First-principles data

We ran SOGGA on WMoO4 (Imm2) and found that its mean atomic volume is 16.8 Å3/atom.
We ran rigid-ion Morse (force field) on monoclinic O8 Sn3 Zr1 (Cm, no. 8) and found that its mean atomic volume is 14.3 Å3/atom.
When pyrite-type SiO₂ (under an applied pressure of 1.5 GPa) is calculated with AM05, the mean atomic volume is 7.3 Å3/atom. Experiment gives SiO2 (P3221) at ambient pressure a volume of 12.58 Å³/atom (298 K, diffraction).
When hexagonal C2 Ge1 In1 Sc4 (P6̄m2, no. 187) is calculated with DFT (PBEsol), the mean atomic volume is 17.1 Å3/atom.